With MACE-MPA-0 (machine-learned potential), we obtain for ordered InGa0.5Al0.5Se3 (space group R3, no. 146) a c11 of 72.87 GPa, a c12 of 67.69 GPa, a c13 of 26.52 GPa, a c33 of 63.68 GPa and a c44 of -6.70 GPa. With vdW-DF-cx, we obtain for Ge2OF2 (space group C2/m, no. 12) (-1% biaxial strain in the (001) plane) a volume of 15.3 A^3/atom. With rSCAN, we obtain for TiGeSi2O8 (space group P3m1, no. 156) (at 15 GPa) an effective mass of electrons of 0.94 m₀. With LAK, we obtain for Ga2BAs3 (space group Imm2) (-1% biaxial strain in the (010) plane) a calculated smallest direct gap of 1.244 eV. With PBEsol, we obtain for antifluorite Mg2C (-3.6% uniaxial strain along [001], other dimensions held) a calculated energy gap of 0.50 eV. Calculations on InGaAl2As3Sb (space group P21) with PBEsol yield a shortest center-to-vertex distance in the Al coordination polyhedron of 2.455 Å and a longest Al–X distance (X = first-shell neighbor) of 2.631 Å. Calculations on TiMoCo (space group Ima2, no. 46) (+1.2% biaxial strain in the (100) plane) with r2SCAN+rVV10 yield a volume of 14.1 A^3/atom. With MS2, we obtain for H12CuSnN2O6 (space group P-1, no. 2) (-1.5% biaxial strain in the (100) plane) a harmonic mean of the directional hole effective masses of 2.475 m₀ and a max. atomic spin moment ms of 0.690 Bohr magnetons. Measurements on Au (Fm-3m) find a volume of 16.96 Å³/atom (diffraction). Calculations on Au (space group I4/mmm, no. 139) with SevenNet-l3i5 (machine-learned potential) yield a volume of 18.5 A^3/atom. With PBE+U, we obtain for NiMn3O7 (space group R-3, no. 148) a volume of 11.3 A^3/atom. Calculations on Rb2BrCl (space group P4/mmm) with optB88-vdW yield a formation energy from the elements of -2.12 eV/atom. Experimentally, unstrained BN (cubic, F-43m) has a static permittivity of 7.1 (300 K, IR reflectivity). With PBEsol, we obtain for zinc-blende BN (+3% biaxial strain in the (111) plane, other dimensions held) a static dielectric constant ε0 of 7.3. In experiments on MnSe0.5Te0.5 (alloy, P63mc), the band gap is 2.7 eV (film, UV-visible optical transmission). With PBE, we obtain for ordered MnSe0.5Te0.5 (space group P-6m2, no. 187) (+1.2% biaxial strain in the (0001) plane) a calculated energy gap of 0.00 eV. Calculations on Gd3FeSi3 (space group C2/m, no. 12) with PBE+U yield a unit cell dimension a of 10.73 Å, a lattice constant b of 4.179 Å, a c-axis lattice parameter of 13.70 Å and a β (conventional cell) of 111.6 deg. Calculations on ordered In0.2Ga0.8P0.2Sb0.8 (space group R3m, no. 160) with PET-OMat-S (machine-learned potential) yield a frequency of the lowest Γ-point optical mode (negative values denote imaginary frequencies) of 29.20 cm-1. Experiment gives In2O3 (phase not stated) a Young's modulus of 160.03 GPa (film, 298 K, crystallised by plasma bombardment at -800 V bias, on glass, 30 nm indentation depth, nanoindentation). With PBEsol, we obtain for In2O3 (space group Pbcn, no. 60) a shear modulus (VRH average) of 68.89 GPa and an aggregate Young's modulus Y (VRH) of 182.5 GPa. With SevenNet-l3i5 (machine-learned potential), we obtain for Mg4Zn3O7 (space group Cm) a bulk modulus B of 158 GPa. Calculations on AuVO2 (space group R-3m) (no spin) with LDA (VWN) yield a density of states within about 0.4 eV of the Fermi energy of 0.684 states/eV per atom. With PBE, we obtain for ordered Cd0.5Zn0.5O (space group R3m, no. 160) (on the lattice of MgZnO2) (remark: doubtful: the gap is so narrow that the bands may be crossed or inverted) a calculated smallest direct gap of 0.071 eV. With PBEsol, we obtain for CsKTe (space group F-43m, no. 216) a static dielectric constant ε0 of 6.5. Calculations on ordered KTa0.5Nb0.5O3 (space group R3m, no. 160) (+0.75% biaxial strain in the (0001) plane) with PBE yield an out-of-plane strain normal to (0001) of -0.359 %. Calculations on KFeTe2 (space group C2/c, no. 15) with HSE06 yield a calculated smallest direct gap of 1.406 eV and a max. atomic spin moment ms of 3.572 Bohr magnetons. Calculations on HfO2 (space group Pca21) (at 2.5 GPa) with r2SCAN yield a longest O–X distance (X = first-shell neighbor) of 2.214 Å and a relative volume change of -1.056 %. With PBE, we obtain for FeCoPtNi (space group Pmmm, no. 47) a volume of 12.5 A^3/atom. As measured, unstrained RbBr (Fm-3m) has a volume of 40.65 Å³/atom (diffraction). Calculations on rock-salt RbBr (space group Fm-3m) (-1% uniaxial strain along [001]) with r2SCAN+D3(BJ) yield a volume of 40.1 A^3/atom. With r2SCAN, we obtain for HfVO4 (space group P4/mmm) (at 12 GPa) a magnetization M of 0.17 μB/atom. With PET-OMat-S+D3(BJ) (machine-learned potential), we obtain for BaMg2P2 (space group P-3m1, no. 164) a formation energy from the elements of -0.95 eV/atom. With optB88-vdW, we obtain for an isolated sheet of NbSe2 (remark: without LO-TO splitting) a highest optical phonon frequency at Γ of 283 cm-1. With PBE, we obtain for CoNi3Si4 (space group Pmc21, no. 26) (+0.8% biaxial strain in the (001) plane) a longest Si–X distance (X = first-shell neighbor) of 2.649 Å and an out-of-plane strain normal to (001) of -0.783 %. Calculations on CaCd (space group Pm-3m, no. 221) (on the lattice of SrCd) with LDA yield a density of states within about 0.2 eV of the Fermi energy of 0.801 states/eV per atom and an average band velocity magnitude at EF of 6.158 10⁵ m/s. With HSE06, we obtain for an isolated sheet of ordered Ge0.25Sn0.75O a calculated energy gap of 3.30 eV. Calculations on CdCl2-type NiCl2 (space group R-3m, no. 166) (-4.5% biaxial strain in the (0001) plane) with PBE+D3(BJ) yield a frequency of the lowest Γ-point optical mode (negative values denote imaginary frequencies) of 173.2 cm-1.